First-principles data

Within PBE, TaWCo6 (space group No. 187) (ε_[0001] = -2%, uniaxial) is found to have a D(E) averaged from about 0.2 eV below to about 0.2 eV above EF of 0.899 states/eV per atom.
Within SCAN, LuBiAl2O6 (space group No. 146) (remark: doubtful: it includes the strain energy of another functional's geometry) is found to have a formation energy from the elements of -2.92 eV atom⁻¹.
Mg2ZnO3 (space group No. 139) ((001) plane strained biaxially by +1.5%) was studied in SevenNet-0 (machine-learned potential), where its E_strained − E_unstrained equals 3.373 meV per atom and its ⟨σ∥⟩ (tension positive) equals 3.580 GPa.
Within LDA, AlInN2 (space group Pmma) (remark: doubtful: it includes the strain energy of another functional's geometry) is found to have a formation energy from the elements of -0.52 eV atom⁻¹.
Within PBEsol, Sc2InGa2N5 (space group No. 160) is found to have an atomic volume of 10.8 Å³/atom.
NbWO4 (space group No. 65) (ε_[100] = -2.4%, uniaxial) was studied in PBE, where its E_strained − E_unstrained equals 11.96 meV per atom and its σ_uniaxial (tensile > 0) equals -13.60 GPa.
Within r2SCAN, TiCoNi2Al2 (space group No. 38) is found to have a D(E) averaged from about 0.2 eV below to about 0.2 eV above EF of 0.627 states/eV per atom.
When YTaO4 (P2/c) is measured, the volume is 12.25 Å³/atom (diffraction). M'-type YTaO4 was studied in PBEsol, where its atomic volume equals 12.1 Å³/atom.
WMoSe2Te2 (space group No. 156) was studied in LDA, where its calculated energy band gap equals 0.58 eV.
Experiment gives MnB2 (P6/mmm) an ordered moment of 2.6 μB (for Mn, 77 K). MnB2 (space group No. 191) was studied in r2SCAN (remark: not the ground state), where its D(E) averaged from about 0.2 eV below to about 0.2 eV above EF equals 0.402 states/eV per atom, its mean Fermi velocity ⟨vF⟩ equals 3.462 10⁵ m/s, its spin polarization P close to the Fermi level equals 50.94 % and its maximum atom-resolved spin moment equals 2.968 Bohr magnetons.
Pb5Ge3O8 (space group No. 8) was studied in LDA, where its calculated direct gap Eg,dir equals 0.777 eV.
Within PBE0@PBE, InGa3PAs3 (space group No. 6) (ε = -2.25% along [010], all other strain components zero) is found to have a calculated direct gap Eg,dir of 1.666 eV.
Within SevenNet-0 (machine-learned potential), HfZrMo2N4 (space group Pmm2) (-2% biaxial strain in the (001) plane) is found to have an E_strained − E_unstrained of 10.78 meV per atom and a ⟨σ∥⟩ (tension positive) of -7.568 GPa.
SiGe (space group R3m) (-2% biaxial strain in the (11-20) plane) was studied in PBEsol, where its E_strained − E_unstrained equals 10.23 meV per atom and its ⟨σ∥⟩ (tension positive) equals -3.840 GPa.
Within PET-OMat-S (machine-learned potential), Ga3P2As (space group No. 156) (ε_[0001] = +2.25%, uniaxial) is found to have an E_strained − E_unstrained of 4.677 meV per atom and a σ_uniaxial (tensile > 0) of 3.024 GPa.
Within SevenNet-l3i5 (machine-learned potential), SrCaCu2O4 (space group No. 123) is found to have a wavenumber of the lowest-lying optical phonon at the Brillouin zone centre (negative if imaginary) of 105.3 1/cm.
An ultrathin sheet of HfMoS4 (+2.25% equibiaxial in-plane strain) was studied in PBEsol, where its work function equals 6.23 eV.
Within PET-OMat-S (machine-learned potential), Ga4Al2P3As3 (space group No. 6) is found to have an atomic volume of 22.2 Å³/atom.
Within PBE, CaSc2HfO6 (space group No. 123) is found to have an atomic volume of 12.6 Å³/atom.
Within PBE, ZrHfTi2O8 (space group No. 2) is found to have a longest Ti bond length in the first coordination shell of 2.040 angstrom.
SnTiTe4 (space group No. 164) (at p = 3 GPa) was studied in r2SCAN+rVV10, where its atomic volume equals 27.9 Å³/atom.
Within optB88-vdW, AuCuSn2 (space group Imm2) is found to have an atomic volume of 22.1 Å³/atom.
Ga2B2N3P (space group No. 156) was studied in PBEsol, where its formation energy from the elements equals -0.46 eV atom⁻¹.
In the lab, NaNbO3 (Pbcm) shows a smallest direct gap of 4.45 eV (295 K, spectroscopic ellipsometry). NaNbO3 (space group R3m) was studied in GW (G0W0@PBE), where its calculated direct gap Eg,dir equals 4.926 eV.
As2Pb2O7 (space group Fd-3m) was studied in SevenNet-0 (machine-learned potential) (remark: without LO-TO splitting), where its top zone-centre optical mode equals 481 1/cm.
Within r2SCAN, an ultrathin sheet of GeBiSbTe4 (uniaxial strain of +0.75% parallel to the shortest primitive vector) (remark: doubtful) is found to have an electron affinity χ of 4.29 eV.
Experiment gives CdSe (P63mc) a C33 of 83.6 GPa (hexagonal) and a C44 of 13 GPa (hexagonal, 298 K, ultrasound). wurtzite CdSe (space group No. 186) was studied in PBEsol, where its elastic stiffness coefficient c33 equals 82.64 GPa and its elastic stiffness coefficient c44 equals 12.68 GPa.
Ba2ZrTiO6 (space group No. 123) was studied in LDA (remark: doubtful: it includes the strain energy of another functional's geometry), where its formation energy from the elements equals -3.56 eV atom⁻¹.
In experiments on unstrained CoSi2 (Fm-3m), the volume is 12.87 Å³/atom (diffraction). fluorite-type CoSi2 (space group Fm-3m) (-1% biaxial strain in the (001) plane) was studied in PW91, where its atomic volume equals 12.9 Å³/atom.
La2PbS4 (space group I-42d) (+3% uniaxial strain along [110]) was studied in PBE (remark: doubtful), where its me* equals 0.54 mₑ.
CuIn3 (space group Pm-3m) was studied in PBEsol, where its density equals 8.065 g/cm^3, its average nearest-neighbor distance equals 3.097 angstrom, its unit-cell parameter a equals 4.380 angstrom and its shortest Cu nearest-neighbor distance equals 3.097 angstrom.
Measurements on unstrained ZnS (sphalerite, F-43m) find a band gap of 3.6 eV. Within WC, zinc-blende ZnS (space group No. 216) (ε_[111] = -2%, uniaxial) is found to have a calculated energy band gap of 1.96 eV.